At the PBEsol level, a neutral S vacancy (V(S)) (site 1 of 5) in a sheet of Ta₂Mo₃S₁₀ (tantalum molybdenum sulfide) (supercell of 30 atoms) (remark: doubtful: it relaxed to a cell whose proportions differ from the given one's by over 8%) shows a theoretical largest energy gap near the Fermi level of 0.790 eV and a theoretical highest occupied to lowest unoccupied eigenvalue gap of 0.000 eV.

According to LC-ωPBE, MgFeAlO₄ (magnesium iron aluminum oxide) in Imma, No. 74 has a theoretical largest energy gap near the Fermi level of 9.665 eV, a theoretical highest occupied to lowest unoccupied eigenvalue gap of 9.665 eV and a highest spin moment of any atom of 4.170 Bohr magnetons.

According to TASK, Ga substituting for B (site 2 of 2) in Al2B3N5 in I-4m2 (16.7% Ga) has a theoretical largest energy gap near the Fermi level of 3.815 eV and a theoretical highest occupied to lowest unoccupied eigenvalue gap of 3.815 eV.

According to PBE0-1/3, Si₇Ge₄Sn₃ in Cm, No. 8 has a theoretical largest energy gap near the Fermi level of 2.114 eV and a theoretical highest occupied to lowest unoccupied eigenvalue gap of 2.114 eV.

At the PBEsol level, the neutral O self-interstitial (Oᵢ) in ScSrPO in Pmc2₁, No. 26 (supercell of 32 atoms) shows a theoretical largest energy gap near the Fermi level of 1.384 eV and a theoretical highest occupied to lowest unoccupied eigenvalue gap of 1.384 eV.

At the HSE06 level, Cu₂BiInSe₄ (copper bismuth indium selenide) in I4̄2m, No. 121 shows a theoretical largest energy gap near the Fermi level of 1.278 eV and a theoretical highest occupied to lowest unoccupied eigenvalue gap of 1.278 eV.

At the PBEsol level, a neutral Te vacancy (V(Te)) (site 6 of 10) in ordered Mg₀.₁Cd₀.₁Zn₀.₈Te in P1, No. 1 (supercell of 40 atoms) shows a theoretical largest energy gap near the Fermi level of 1.204 eV and a theoretical highest occupied to lowest unoccupied eigenvalue gap of 1.204 eV.

According to r2SCAN0, Ti incorporated on the Zn sublattice (Ti(Zn)) in kesterite copper zinc tin sulfide (1 in every 5 substituted) has a theoretical largest energy gap near the Fermi level of 1.353 eV.

At the HISS level, KP₂BiS₆ in P2₁, No. 4 shows a theoretical largest energy gap near the Fermi level of 3.573 eV and a theoretical highest occupied to lowest unoccupied eigenvalue gap of 3.573 eV. Experiment gives it an optical gap of 2.3 eV (give or take 0.1, at room temperature, by diffuse reflectance, on a powder).

At the HSE06 level, Na₂AgP (sodium silver phosphide) in Cmcm, No. 63 shows a theoretical largest energy gap near the Fermi level of 1.260 eV and a theoretical highest occupied to lowest unoccupied eigenvalue gap of 1.260 eV.

At the DSH level, Se incorporated on the O sublattice (Se(O)) (next to 3 Nb) in R-niobia in C2/m, No. 12 (1 in every 30 substituted) shows a theoretical largest energy gap near the Fermi level of 3.753 eV and a theoretical highest occupied to lowest unoccupied eigenvalue gap of 3.753 eV. Experimentally, undoped Nb2O5 (phase not stated) has a band gap of 3.49 eV (approximate).

According to DD-PBE0, Cd₂ZnS₃ (cadmium zinc sulfide) in Cm, No. 8 has a theoretical largest energy gap near the Fermi level of 2.648 eV and a theoretical highest occupied to lowest unoccupied eigenvalue gap of 2.648 eV.